Calculated properties

1. chalcopyrite BCuS2: HSE06 hybrid DFT theoretical largest eigenvalue gap in the neighborhood of the Fermi level 2.763 eV, theoretical energy gap between occupied and unoccupied states 2.763 eV [observed: optical gap 3.61 eV (at an unstated temperature, by diffuse reflectance, on a powder)]
2. monoclinic zinc tungstate: HSE06 hybrid DFT theoretical largest eigenvalue gap in the neighborhood of the Fermi level 4.415 eV, theoretical energy gap between occupied and unoccupied states 4.415 eV
3. C4HgMnN4S4 [I-4], arsenic substitutional on sulfur, 1 in every 8 substituted: r2SCANh (remark: doubtful) theoretical largest eigenvalue gap in the neighborhood of the Fermi level 1.800 eV
4. In5P3S3 [Pm]: DD-r2SCANH theoretical largest eigenvalue gap in the neighborhood of the Fermi level 1.979 eV, theoretical energy gap between occupied and unoccupied states 1.979 eV
5. Cd3Mg2SSe4 [Imm2], arsenic substitutional on selenium (next to 1 Cd and 3 Mg), 1 in every 12 substituted: HSE06 hybrid DFT (remark: doubtful) theoretical largest eigenvalue gap in the neighborhood of the Fermi level 1.008 eV
6. scheelite-type silver perrhenate: DFT (PBEsol) theoretical largest eigenvalue gap in the neighborhood of the Fermi level 1.796 eV, theoretical energy gap between occupied and unoccupied states 1.796 eV
7. CoC4N6 [Pnnm], Se substituting for N (next to 1 C), 1 in 24: DFT (PBEsol) theoretical largest eigenvalue gap in the neighborhood of the Fermi level 0.325 eV, theoretical energy gap between occupied and unoccupied states 0.325 eV
8. CdHg3S8Zn4 [P3m1], gallium substitutional on zinc (site 2 of 4), 1 in every 12 substituted: r2SCAN meta-GGA theoretical largest eigenvalue gap in the neighborhood of the Fermi level 0.303 eV, theoretical energy gap between occupied and unoccupied states 0.000 eV
9. FeSSe [P2_1/c], neutral vacancy on the iron sublattice, simulation box of 24 atoms: mTASK theoretical largest eigenvalue gap in the neighborhood of the Fermi level 0.836 eV, theoretical energy gap between occupied and unoccupied states 0.155 eV
10. CsMg4PAs2 [P4/mmm], Te substituting for P, 1 in 4: DFT (PBEsol) theoretical largest eigenvalue gap in the neighborhood of the Fermi level 1.012 eV, theoretical energy gap between occupied and unoccupied states 0.000 eV
11. O6Sr2TiZr [C2/m], neutral vacancy on the strontium sublattice, simulation box of 30 atoms: HSE06 hybrid DFT theoretical largest eigenvalue gap in the neighborhood of the Fermi level 3.504 eV, theoretical energy gap between occupied and unoccupied states 0.000 eV, net spin magnetic moment per cell 2 μ_B, highest spin magnetic moment among all atomic sites 0.488 μ_B
12. Cr2O4Ti [C2/c], neutral antisite titanium on the chromium sublattice, simulation box of 28 atoms: r2SCAN+rVV10 (remark: doubtful: it relaxed to a cell whose proportions differ from the given one's by over 8%) theoretical largest eigenvalue gap in the neighborhood of the Fermi level 0.328 eV, theoretical energy gap between occupied and unoccupied states 0.047 eV
13. Al3As2GaP2 [P3m1]: HSE06 hybrid DFT theoretical largest eigenvalue gap in the neighborhood of the Fermi level 2.099 eV, theoretical energy gap between occupied and unoccupied states 2.099 eV
14. BaKSb [P31m], neutral interstitial barium, simulation box of 27 atoms: HSE06 hybrid DFT (remark: doubtful: the moment doesn't fit the electron count, so bands are partly filled on this k-mesh) theoretical largest eigenvalue gap in the neighborhood of the Fermi level 0.675 eV, theoretical energy gap between occupied and unoccupied states 0.000 eV, net spin magnetic moment per cell 1.75 μ_B, highest spin magnetic moment among all atomic sites 0.073 μ_B
15. Cl4F2Rb2V [C2/m]: HSE06 hybrid DFT theoretical largest eigenvalue gap in the neighborhood of the Fermi level 3.133 eV, theoretical energy gap between occupied and unoccupied states 3.133 eV, highest spin magnetic moment among all atomic sites 0.810 μ_B
16. InPO4 (indium(III) phosphate) [I4_1/amd]: DD-RSH-CAM theoretical largest eigenvalue gap in the neighborhood of the Fermi level 7.231 eV, theoretical energy gap between occupied and unoccupied states 7.231 eV [observed: InPO4 (Cmcm): band gap 3.8 eV]